monoclinic Ag3CrF7 (Cm, no. 8) (constrained to the Ag3TiF7 lattice) was studied in hybrid DFT (HSE06), where its magnetic moment equals 0.18 Bohr magnetons per atom.

In experiments on C3H6N8 (P-1), the volume is 8.57 Å³/atom (150 K, diffraction). triclinic C3H6N8 (P-1, no. 2) was studied in PET-OMAD-S+D3(BJ) (machine-learned potential), where its mean atomic volume equals 8.2 Å3/atom.

Within DFT (r2SCAN), tetragonal AuGaS2 (P42/m, no. 84) is found to have a Hill shear modulus of 5.87 GPa, a modulus of elasticity (Hill average) of 14.47 GPa, an elastic modulus C11 of 13.07 GPa, an elastic modulus C12 of -2.41 GPa and an elastic modulus C13 of 7.25 GPa.

Within DFT (r2SCAN), hexagonal CsNbCl3 (P63/mmc, no. 194) is found to have an average nearest-neighbor distance at the 6-coordinate Nb site of 2.587 Å.

tetragonal AuInGeS4 (I-4, no. 82) was studied in WC, where its mean atomic volume equals 23.4 Å3/atom.

Within EAM (force field), CoPt3Ni4 (Imm2) (remark: without LO-TO splitting) is found to have a maximum zone-center phonon frequency (no LO-TO splitting) of 267 cm⁻¹.

In the lab, C4H6N4O3S2 (P-1) at ambient pressure shows a volume of 10.81 Å³/atom (100 K, diffraction). Within rVV10, C4H6N4O3S2 (P-1) (at 6 GPa) is found to have a mean atomic volume of 8.8 Å3/atom.

monoclinic BaTiS4 (C2/c, no. 15) (+2% (100) biaxial strain, out-of-plane dimension fixed) was studied in WC, where its me* equals 2.78 m_0.

Within SCAN, orthorhombic CaN6 (Fddd, no. 70) (-3.6% (100) biaxial strain, out-of-plane dimension fixed) (remark: doubtful) is found to have a directionally averaged hole effective mass (harmonic mean) of 4.636 m_0.

Within hybrid DFT (HSE06), orthorhombic TaCu6Al5 (Cmmm, no. 65) (+2.4% biaxial strain parallel to (001)) is found to have a DOS within ~0.4 eV of EF of 0.315 states/eV per atom, a strain energy of 4.353 meV/atom and an average in-plane normal stress (+ tensile, − compressive) of 1.490 GPa.

Within WC, cubic Zr2Mn6B (Fm-3m, no. 225) (magnetic moments in a 120° arrangement) is found to have a maximum spin magnetic moment on a single atom of 1.183 μ_B.

Within r2SCAN+D3(BJ), rhombohedral InSbSeTe2 (R-3m, no. 166) (R-3m ordering, 0% unlike pairs) is found to have a mean atomic volume of 29.9 Å3/atom.